First-principles data

Crystal	Symmetry	System	Theory	Atomic volume [Å3/atom]	measured
ordered ZnS0.5Te0.5	P3m1	biaxially strained by +2% in the (0001) plane	PET-OMat-S (machine-learned potential)	25.5	-
Al1 Sb1	-	at p = 6 GPa	LDA	26.1	Al1 Sb1 (F-43m) at ambient pressure: volume 28.86 Å³/atom (diffraction)
marcasite-type RuP2	Pnnm	-	PBEsol	14.3	volume 14.42 Å³/atom (diffraction)
I1 Li1	Fm-3m	-	PBE+D3	26.5	volume 27.00 Å³/atom (diffraction)
Nowotny–Juza LiZnAs	-	biaxially strained by -3% in the (001) plane	PBEsol	16.3	-
Ca2 I1 P1	R-3m	at p = 2 GPa	PBEsol	27.2	Ca2 I1 P1 (R-3m) at ambient pressure: volume 29.75 Å³/atom (diffraction)
2H-SiC	P63mc	at 6 GPa	PBE	10.2	SiC (P63mc) at ambient pressure: volume 10.34 Å³/atom (diffraction)
As1 Ga1	-	at p = 4 GPa	PBE	22.7	As1 Ga1 (F-43m) at ambient pressure: volume 22.59 Å³/atom (diffraction)
wurtzite ZnS	P63mc	-	PET-OMAD-S (machine-learned potential)	19.2	volume 19.81 Å³/atom (diffraction)
C2 Si1 Ti1	P-4m2	-	r2SCAN	11.8	-
As1 In1	-	-	SCAN	28.2	volume 27.79 Å³/atom (diffraction)
Al1 As1	-	+3% uniaxial deformation along [110]	LDA	22.7	unstrained Al1 As1 (F-43m): volume 22.67 Å³/atom (diffraction)
blue gold (AuIn2)	-	-1% uniaxial deformation along [110]	PET-MAD-S 1.6 (machine-learned potential)	23.6	unstrained AuIn2 (Fm-3m): volume 22.91 Å³/atom (diffraction)
rock-salt HfC	Fm-3m	+1% biaxial strain in the (001) plane	PBEsol+SOC	12.4	-
Al1 Nb1 Rh1 Ru1	P4mm	-	r2SCAN	14.5	-
CsCl-type YZn	-	-	PET-OMAD-S (machine-learned potential)	21.8	volume 22.90 Å³/atom (diffraction)
B1 TiC	-	biaxially strained by +1.6% in the (001) plane	r2SCAN	10.4	unstrained TiC (Fm-3m): volume 10.13 Å³/atom (diffraction)
Ge1 N2 Zn1	R-3m	-	PBE+U	9.7	Ge1 N2 Zn1 (Pna21): volume 11.40 Å³/atom (diffraction)
B2 MgAg	Pm-3m	-	r2SCAN	18.0	volume 18.16 Å³/atom (diffraction)
Na1 S2 Y1	R-3m	-	PBEsol	22.1	volume 22.49 Å³/atom (302 K, diffraction)
delta-HAlO2	Pmn21	biaxially strained by -1.5% in the (001) plane	r2SCAN+rVV10	6.8	unstrained HAlO2 (Pmn21): volume 7.05 Å³/atom (diffraction)
C15 SrRh2	-	-	LDA	18.1	-
Cu2 Ni1	Immm	-	EAM (force field)	11.5	-
C1 Si7	I-42m	-	SevenNet-0 (machine-learned potential)	17.5	-
omeiite (OsAs2)	-	-	PET-OMAD-S (machine-learned potential)	16.9	volume 16.82 Å³/atom (diffraction)
Al1 N1	F-43m	-	PBEsol	10.5	Al1 N1 (P63mc): volume 10.43 Å³/atom (diffraction)
ordered Na1.75Li0.25Se	P-43m	-	PET-OMAD-S (machine-learned potential)	25.0	-
NiAs-type PtSn	P63/mmc	-	PBEsol	20.0	volume 19.91 Å³/atom (diffraction)
cubic BAs	-	at p = 8 GPa	PBE	13.2	BAs (F-43m) at ambient pressure: volume 13.63 Å³/atom (diffraction)
wurtzite Si0.5Ge0.5	P63mc	biaxially strained by -2.4% in the (0001) plane	r2SCAN	20.4	-
antifluorite K2Se	-	at p = 1 GPa	LDA	33.0	K2Se (Fm-3m) at ambient pressure: volume 37.69 Å³/atom (diffraction)
Au2 Pb1	Fd-3m	-	SevenNet-0 (machine-learned potential)	22.3	volume 20.75 Å³/atom (diffraction)